Calculated properties

With GFN1-xTB (tight binding), we obtain for ordered Ga0.75Al0.25As (Amm2) (remark: without LO-TO splitting) a top optical phonon of 317 cm-1.

Calculations on CdPbSeTe (R3m) with DFT-PBEsol (remark: without LO-TO splitting) yield a top optical phonon of 130 cm-1.

With SevenNet-0 (machine-learned potential), we obtain for WHfO4 (Pc) (remark: without LO-TO splitting) a top optical phonon of 584 cm-1.

Calculations on CoTe (P6_3/mmc) with DFT-PBEsol (remark: without LO-TO splitting) yield a top optical phonon of 243 cm-1.

Calculations on NiPtCoFe (Pmmm) with EAM (force field) (remark: without LO-TO splitting) yield a top optical phonon of 278 cm-1.

With MACE-MPA-0 (machine-learned potential), we obtain for Al9CuAgIr (P4mm) (remark: without LO-TO splitting) a top optical phonon of 317 cm-1.

Calculations on InP ((001) plane strained biaxially by -4.5%) with DFT-PBEsol (remark: without LO-TO splitting) yield a top optical phonon of 320 cm-1. In the lab, unstrained InP (zinc blende (B3), F-43m) shows a highest zone-centre phonon of 306.9 cm⁻¹ (confocal micro-Raman).

With DFT-PBE, we obtain for PbSi2N4 (I-42d) (in the GeSi2N4 lattice) (remark: without LO-TO splitting) a top optical phonon of 991 cm-1.

With DFT (LDA), we obtain for GaP (+1% axial strain in the [110] direction) (remark: without LO-TO splitting) a top optical phonon of 368 cm-1. Experimentally, unstrained GaP (zinc blende, F-43m) has a highest zone-centre phonon of 367 cm⁻¹ (Raman spectroscopy).

Calculations on zinc-blende HgSe (F-43m) (+4.5% biaxial strain in the (001) plane, other dimensions held) with DFT-PBE (remark: without LO-TO splitting) yield a top optical phonon of 91 cm-1. In experiments on unstrained HgSe (F-43m), the highest zone-centre phonon is 132 cm⁻¹ (far-infrared reflectivity).

With SevenNet-l3i5 (machine-learned potential), we obtain for NbAlO4 (P2_1/c) (remark: without LO-TO splitting) a top optical phonon of 767 cm-1.

Calculations on cubic SnCs2Br6 with PET-OMat-S (machine-learned potential) (remark: without LO-TO splitting) yield a top optical phonon of 196 cm-1. In the lab, it shows a highest zone-centre phonon of 222 cm⁻¹ (298 K, nu3 (t1u) mode).

Calculations on 3R-MoS2 (R3m) (+1.5% biaxial strain in the (0001) plane) with SevenNet-l3i5+D3(BJ) (machine-learned potential) (remark: without LO-TO splitting) yield a top optical phonon of 452 cm-1. When unstrained MoS2 (P63/mmc) is measured, the highest zone-centre phonon is 470 cm⁻¹ (300 K, infrared reflectivity).

Calculations on CaH2 (Fm-3m) with vdW-DF-C09 (remark: without LO-TO splitting) yield a top optical phonon of 971 cm-1.

With SevenNet-l3i5 (machine-learned potential), we obtain for PbBiBa2S6 (C2/m) (remark: without LO-TO splitting) a top optical phonon of 255 cm-1.

Calculations on α-quartz SiO2 ((0001) plane strained biaxially by -1%) with non-SCC DFTB (tight binding) (remark: without LO-TO splitting) yield a top optical phonon of 1174 cm-1. In experiments on unstrained SiO2 (P3221), the highest zone-centre phonon is 1157 cm⁻¹ (1.5 K, infrared reflectivity fit).

With PET-OMat-S (machine-learned potential), we obtain for GaPtOsMn (F-43m) (remark: not the ground state; without LO-TO splitting) a top optical phonon of 225 cm-1.

Calculations on ordered Ba0.5Sr0.5O (R-3m) ([0001], [11-20] shear strain component = +2.25%) with DFT-PBEsol (remark: without LO-TO splitting) yield a top optical phonon of 410 cm-1.

Calculations on cubic SrTiO3 (Pm-3m) (+0.5% uniaxial strain along [111]) with rev-vdW-DF2 (remark: without LO-TO splitting) yield a top optical phonon of 509 cm-1. Experiment gives unstrained SrTiO3 (cubic perovskite, Pm-3m) a highest zone-centre phonon of 544 cm⁻¹ (single crystal, 300 K, infrared ellipsometry).

With MACE-MPA-0 (machine-learned potential), we obtain for ZrAl2BaO6 (R32) (remark: without LO-TO splitting) a top optical phonon of 730 cm-1.

With SevenNet-l3i5 (machine-learned potential), we obtain for Co3Ru3MoW (Pm) (remark: without LO-TO splitting) a top optical phonon of 259 cm-1.

Calculations on ordered Sc0.75In0.25N (Pm-3m) (in the Sc3TiN4 lattice) with DFT (LDA) (remark: without LO-TO splitting) yield a top optical phonon of 618 cm-1.

Calculations on ordered In0.5Sc0.5N (P3m1) with PET-OMAD-S (machine-learned potential) (remark: without LO-TO splitting) yield a top optical phonon of 574 cm-1.

Calculations on YC6 (Pm-3m) with SevenNet-l3i5 (machine-learned potential) (remark: without LO-TO splitting) yield a top optical phonon of 2149 cm-1.